First-principles data

CdCoRhTa (I4̄m2, tetragonal) by DFT-PBEsol -> mean atomic volume 15 A^3/atom
Ga₂Se₂Te (I4₁md, tetragonal) by DFT-r2SCAN -> mean atomic volume 29 A^3/atom; vs measured: volume = 28.26 Å³/atom (diffraction)